monoclinic LiLa₂S₃ [C2/m, #12] by DFT-r2SCAN => cell volume per atom 24.2 A^3/atom
tetragonal Mn₂Pd₉Tl [P4/mmm, #123] by DFT-r2SCAN => cell volume per atom 15.4 A^3/atom
orthorhombic LaAsSe [Pnma, #62] by DFT-r2SCAN => cell volume per atom 25.8 A^3/atom
rhombohedral Mg₂BiN [R3̄m, #166] by DFT-r2SCAN => cell volume per atom 17.6 A^3/atom
orthorhombic Ti₂Te [Pnma, #62] by DFT-r2SCAN => cell volume per atom 19.1 A^3/atom
monoclinic SbS [P2₁/c, #14] by r2SCAN+rVV10 => cell volume per atom 29.0 A^3/atom
WMn3Ni12 [P4/mmm] by DFT-r2SCAN => cell volume per atom 11.3 A^3/atom
Nb5W4 [I4/mmm] by DFT-r2SCAN => cell volume per atom 16.9 A^3/atom
Co4Al [I4/m] by DFT-r2SCAN => cell volume per atom 11.3 A^3/atom
tetragonal Nb₂RuB₂ [P4/mnc, #128] by DFT-PBEsol => cell volume per atom 11.7 A^3/atom
orthorhombic ZnGa [Cmcm, #63] by DFT-r2SCAN => cell volume per atom 16.0 A^3/atom
cubic Sc₃Tl [Pm3̄m, #221] by DFT-r2SCAN => cell volume per atom 23.1 A^3/atom
Mn3Al2B2 [Cmmm] by DFT-r2SCAN => cell volume per atom 10.9 A^3/atom
orthorhombic Hf₃IrN [Cmcm, #63] by DFT-r2SCAN => cell volume per atom 16.3 A^3/atom
FeCd11As24 [C222] by r2SCAN+rVV10 => cell volume per atom 24.5 A^3/atom
Ca6Sn2O [Fm-3m] by DFT-r2SCAN => cell volume per atom 26.4 A^3/atom
orthorhombic LaSnBi [Cmcm, #63] by DFT-PBEsol => cell volume per atom 30.1 A^3/atom
Ca2Ni3 [Cmce] by DFT-r2SCAN => cell volume per atom 17.7 A^3/atom
tetragonal Be₁₅CdSn₁₆P₃₂ [P4̄, #81] by DFT-r2SCAN => cell volume per atom 20.2 A^3/atom
monoclinic Pr₂W₃O₁₂ [C2/c, #15] by DFT-r2SCAN => cell volume per atom 14.9 A^3/atom
Ba2GaGe [Amm2] by r2SCAN+rVV10 => cell volume per atom 33.6 A^3/atom
monoclinic Lu₈ZnAl₄O₁₈ [P2₁, #4], spin-unpolarized by DFT-r2SCAN => cell volume per atom 12.8 A^3/atom
tetragonal CaTi₄N₅ [I4/m, #87] by DFT-r2SCAN => cell volume per atom 10.2 A^3/atom
α-Sr3(PO4)2 [R-3m] by DFT-r2SCAN => cell volume per atom 12.8 A^3/atom; vs experiment: volume 12.76 Å³/atom (diffraction)